Calculated properties

Within DFT (PBEsol), RuNiAl2 (P4/mmm) (biaxially strained by +2% in the (100) plane) is found to have a density of states N(E) averaged over approximately E_F ± 0.2 eV of 0.260 states/eV per atom, an average band velocity magnitude at E_F of 5.734 10⁵ m/s, a strain energy per atom of 11.62 meV per atom and an avg. in-plane stress (+ = tension) of 7.276 GPa.
FeCoPt (Pnma) was studied in DFT (PBEsol), where its bulk modulus equals 229 GPa.
HfTaRu2O8 (C2/m) was studied in PBEsol+DMFT, where its highest long-lived on-site d-electron moment in the paramagnetic (PM) phase equals 1.217 μB, its largest instantaneous d-shell magnetic moment equals 1.710 μB and its mass enhancement m*/m equals 2.849.
Ag2Sn (Cmcm) was studied in r2SCAN+SOC, where its heat of formation equals 0.08 eV atom⁻¹.
Within r2SCAN+SOC, Ba2ZnAl (Imm2) (remark: doubtful) is found to have a density of states N(E) averaged over approximately E_F ± 0.2 eV of 0.716 states/eV per atom.
Within WC, K2MnCl4Br2 (I4/mmm) is found to have a total magnetic moment per atom of 0.33 Bohr magnetons per atom.
Sc4PSeS2 (P2/m) (-2% biaxial strain in the (100) plane) was studied in PET-OMat-S (machine-learned potential), where its strain energy per atom equals 6.807 meV per atom and its avg. in-plane stress (+ = tension) equals -2.897 GPa.
Fe2InS2 (I4/mmm) was studied in MS-PBEl, where its volume equals 17.2 Å^3/atom.
Pd3Ni13 (P-6m2) (pressure: 2.5 GPa) was studied in r2SCAN meta-GGA, where its density of states N(E) averaged over approximately E_F ± 0.4 eV equals 1.142 states/eV per atom, its spin polarization around the Fermi energy equals -75.39 % and its highest spin magnetic moment among all atomic sites equals 0.862 μB.
A 2D form of WTiSeS3 was studied in HSE06 hybrid DFT (remark: doubtful: it includes the strain energy of another functional's geometry), where its heat of formation equals -0.94 eV atom⁻¹.
Within r2SCAN meta-GGA, Cd6S5Se (R3m) (pressure: 1 GPa) is found to have a volumetric strain of -1.587 %.
Rh3Ni3Ag2Al8 (P4/mmm) was studied in SCAN, where its density of states N(E) averaged over approximately E_F ± 0.4 eV equals 0.386 states/eV per atom.
MoCo3 (P-6m2) was studied in rVV10, where its volume equals 12.4 Å^3/atom. Experiment gives MoCo3 (P63/mmc) a volume of 11.69 Å³/atom (diffraction).
Within DFT (PBEsol), MnS (P4_2/mnm) (pressure: 10 GPa) is found to have a volume of 15.8 Å^3/atom. Experiment gives MnS (F-43m) at ambient pressure a volume of 21.95 Å³/atom (diffraction).
K3Tl2AuO2Te (P-4m2) was studied in DFT-LDA, where its conduction-band effective mass equals 0.67 m_0.
A15 Cr3Pt (pressure: 10 GPa) was studied in PBEsol+DMFT, where its highest long-lived on-site d-electron moment in the paramagnetic (PM) phase equals 0.494 μB, its largest instantaneous d-shell magnetic moment equals 2.083 μB and its mass enhancement m*/m equals 1.517.
ErAgSn (P-62m) was studied in DFT (PBEsol), where its volume equals 22.9 Å^3/atom.
AgCuPS4 (I-4) was studied in SCAN+rVV10 (remark: doubtful: it includes the strain energy of another functional's geometry), where its heat of formation equals -0.30 eV atom⁻¹.
BaCaV2O7 (C2) was studied in r2SCAN+D3(BJ)-ATM (remark: doubtful), where its conduction-band effective mass equals 3.22 m_0.
Within optB86b-vdW, FeCoPd4Ni10 (C2/m) (uniaxially strained by +1% along [010]) is found to have a total magnetic moment per atom of 0.72 Bohr magnetons per atom.
Within r2SCAN meta-GGA, NbTa3C2 (C2/m) (+3% biaxial strain in the (001) plane, other dimensions held) is found to have a density of states N(E) averaged over approximately E_F ± 0.4 eV of 0.281 states/eV per atom, a strain energy per atom of 44.70 meV per atom and an avg. in-plane stress (+ = tension) of 16.10 GPa.
MoSeTe (Cm) (-0.5% biaxial strain in the (100) plane) was studied in r2SCAN+rVV10, where its longest Te–X distance (X = first-shell neighbor) equals 2.720 angstrom and its lattice strain Δd/d_0 of the (100) planes equals 0.244 %.
Within r2SCAN meta-GGA, Cu2ZnSnS2Se2 (Fmm2) (remark: doubtful: the gap is so narrow that the bands may be crossed or inverted) is found to have a calculated E_g^dir of 0.140 eV.
HfPdCu (I4mm) was studied in r2SCAN meta-GGA, where its θ_D from elastic constants equals 301.5 K.